Computed values

[r2SCAN+rVV10] Ag4TeSe5 (I4/m): bulk modulus K = 75 GPa
[r²SCAN] KNaTe (Pnma): bulk modulus K = 19 GPa
[r²SCAN] Cd3Ga2Ge3O12 garnet: bulk modulus K = 155 GPa
[r²SCAN] AsCl2F (Pnma): bulk modulus K = 5 GPa
[r²SCAN] Ca2Cu2Sn3 (Cmcm): bulk modulus K = 59 GPa
[r²SCAN] CuPdS2 (C2/m): bulk modulus K = 53 GPa
[r2SCAN+rVV10] Ta2W (I4/mmm): bulk modulus K = 239 GPa
[r²SCAN] Ag2HgSe4Si (I-42m): bulk modulus K = 53 GPa
[r²SCAN] La4O4Se3 (Amm2): bulk modulus K = 81 GPa
[r²SCAN] Ti5Al2C2N (R-3m): bulk modulus K = 166 GPa
[r²SCAN] BiTiNbO6 (P1): bulk modulus K = 118 GPa
[r2SCAN+rVV10] RbScMo2O8 (P-3m1): bulk modulus K = 38 GPa
[r²SCAN] NbSi2Zr2 (P4/mbm): bulk modulus K = 159 GPa
[r2SCAN+U] gamma-Ca2O4Si (Pnma): bulk modulus K = 99 GPa; vs experiment: Ca2O4Si (P21/c): bulk modulus = 103 GPa (powder)
[r²SCAN] Ca2PdZn2 (Immm): bulk modulus K = 53 GPa
[PBEsol] Pd7Se2 (P21/c): bulk modulus K = 165 GPa
[r²SCAN] Co3Fe2Ge (P-3m1): bulk modulus K = 206 GPa
[r2SCAN+rVV10] luzonite-type Ga3InP4: bulk modulus K = 84 GPa
[r²SCAN] RhCu2Ga7 (P4/mnc): bulk modulus K = 109 GPa
[r²SCAN] hübnerite (MnO4W): bulk modulus K = 139 GPa; vs experiment: bulk modulus = 131 GPa (single crystal, high-pressure single-crystal diffraction of Macavei and Schulz)
[r²SCAN] O12Os2Y5 (C2/m): bulk modulus K = 174 GPa
[r²SCAN] Fe17Re12 (I-43m): bulk modulus K = 225 GPa
[r2SCAN+rVV10] O5PaV (C2/c): bulk modulus K = 39 GPa
[r²SCAN] Sc3SiTe2 (P-3m1): bulk modulus K = 68 GPa